Calculated properties

r2SCAN predicts that CsFeSiO4 (Pna21) has a magnetic moment per atom of 0.00 μ_B/atom.
PBE predicts that ordered Pd₂Ge₀.₅Si₀.₅ (P6̄m2) (at 4.5 GPa) has a unit-cell edge length a of 4.232 Å, a unit cell dimension c of 5.607 Å, a density ρ of 10.05 g/cm^3, an average nearest-neighbor distance ⟨d_NN⟩ of 2.551 Å, a smallest first-neighbour distance of silicon of 2.444 Å and a longest Si bond length in the first coordination shell of 2.444 Å.
rVV10 predicts that ordered ZnS₀.₅Se₀.₅ (P4̄m2) ((001) in-plane biaxial strain of +2.25%, no out-of-plane cell relaxation) has a theoretical lowest direct bandgap of 1.035 eV.
PBE+D4 gives Cs2SiF6 (Fm-3m) (+2% uniaxial strain along [111]) a theoretical lowest direct bandgap of 7.204 eV.
SevenNet-l3i5 (machine-learned potential) predicts that Mo3 Nb1 (Cmmm) (remark: without LO-TO splitting) has a highest Γ-point phonon frequency of 222 cm-1.
LDA gives In1 O6 Sc1 Zn3 (R3m) (constrained to the Zn₃InAlO₆ lattice) an effective mass of electrons of 0.26 m₀.
SevenNet-0 (machine-learned potential) gives Al2 Co1 Cu1 (Fm3̄m) (constrained to the IrCoAl₂ lattice) a min. optical phonon freq. at Γ (imag. as negative) of 80.13 cm-1.
PET-OMat-S (machine-learned potential) gives Ti4C3N (Pm-3m) a compression modulus of 251 GPa.
PBEsol gives Br1 Ca1 Mn1 P1 (P4/mmm) (remark: not the ground state) an average DOS within approximately ±0.2 eV of the Fermi level of 0.230 states/eV per atom, a mean Fermi speed of 3.323 10⁵ m/s, a spin polarisation of the electronic states near the Fermi level of -18.54 % and a maximum spin magnetic moment on a single atom of 4.230 Bohr magnetons.
WC gives fcc Au a C44 of 34.93 GPa, a ν (Hill average) of 0.435, an isotropic aggregate V_P of 3.277 km/s, a transverse acoustic velocity v_T in polycrystalline form of 1.112 km/s and a Debye temperature derived from elastic moduli of 146.1 K. In the lab, it shows a C44 of 42 GPa (cubic, single crystal, 296.5 K), a Poisson's ratio of 0.42, a longitudinal speed of sound of 3.24 km/s (polycrystal, 295 K), a transverse speed of sound of 1.2 km/s (approximate) and a Debye temperature of 162 K (calorimetric, limit T to 0 K).
PBE predicts that rhombohedral Al₄C₃ (+4.5% equibiaxial strain in (0001)) has an effective mass of electrons of 0.30 m₀.
r2SCAN predicts that Mo1 Si3 Ti3 W2 (I4mm) has an average DOS within approximately ±0.2 eV of the Fermi level of 0.767 states/eV per atom.
r2SCAN predicts that a two-dimensional crystal of P2 Se3 (+2% in-plane uniaxial strain perpendicular to the shortest lattice vector, other dimensions fixed) has a valence band maximum below the vacuum level of 5.67 eV.
TPSS gives Nb1 O6 Pb2 Zr1 (P4/mmm) an atomic volume of 14.1 Å³ per atom.
PET-MAD-S 1.6+D3(BJ) (machine-learned potential) gives B5 N6 Sc1 (R32) an atomic volume of 9.7 Å³ per atom.
LDA gives Au5 Cl4 H1 (I4/mmm) (at 3 GPa) (remark: doubtful: the gap is so narrow that the bands may be crossed or inverted) a theoretical bandgap of 0.02 eV.